First-principles data

[DFT (r2SCAN)] LuCuNiGe2 [I-4m2]: volume per atom = 16 Å3/atom
[SOGGA] Ag4In3 [I4/mmm], at 10 GPa (remark: doubtful): density of states N(E) averaged over approximately EF ± 0.2 eV = 0.262 states/eV per atom
[SevenNet-l3i5 (machine-learned potential)] TiV2NbO8 [P2/m], at 5 GPa: volume per atom = 11 Å3/atom
[DFT (r2SCAN)] K2Li4SbAs [Pmm2], +0.75% biaxial strain in the (001) plane: longest K bond length in the first coordination shell = 3.777 Å, strain along the (001) plane normal = -0.741 %
[MACE-MPA-0 (machine-learned potential)] ErPS4 [I41/amd]: shear modulus (VRH average) = 14.72 GPa, Hill-averaged Young's modulus = 39.70 GPa, C11 = 65.64 GPa, C12 = 14.31 GPa, C13 = 35.24 GPa, C33 = 130.4 GPa
[DFT (r2SCAN)] In2O3 [Pbcn]: volume per atom = 12 Å3/atom [expt.: In2O3 (R-3c): volume 12.61 Å³/atom (diffraction)]
[hybrid DFT (HSE06)] BaMoPO6 [P312]: calculated VBM–CBM gap = 2.3 eV
[DFT (r2SCAN)] SrIr4P3 [P4/mmm]: formation energy per atom = -0.8 eV per atom
[DFT (LDA)] GeBi2Sb2Te7 [P-3m1], -2.25% uniaxial strain along [11-20]: volume per atom = 31 Å3/atom
[HSE06+D3(BJ)] C8H10P2 [P21/c]: calculated VBM–CBM gap = 4.6 eV
[HISS] Ba2Pd4Sn3Bi [P-4m2]: volume per atom = 25 Å3/atom
[DFT (LDA)] Pd2NiSiGe2 [P-4m2]: density of states N(E) averaged over approximately EF ± 0.2 eV = 0.308 states/eV per atom
[rMS-RPBEl] Fe2IrZn [Cmmm], spins parallel: volume per atom = 13 Å3/atom
[AM05] HgAsP [P3m1] (remark: doubtful: it relaxed to a cell whose proportions differ from the given one's by over 8%): formation energy per atom = 0.1 eV per atom
[DFT-PBEsol] Mn2Co3Sn [P-3m1]: net magnetization = 1.5 μB/atom
[DFT (r2SCAN)] Li2CuPS4 [Pc]: formation energy per atom = -0.9 eV per atom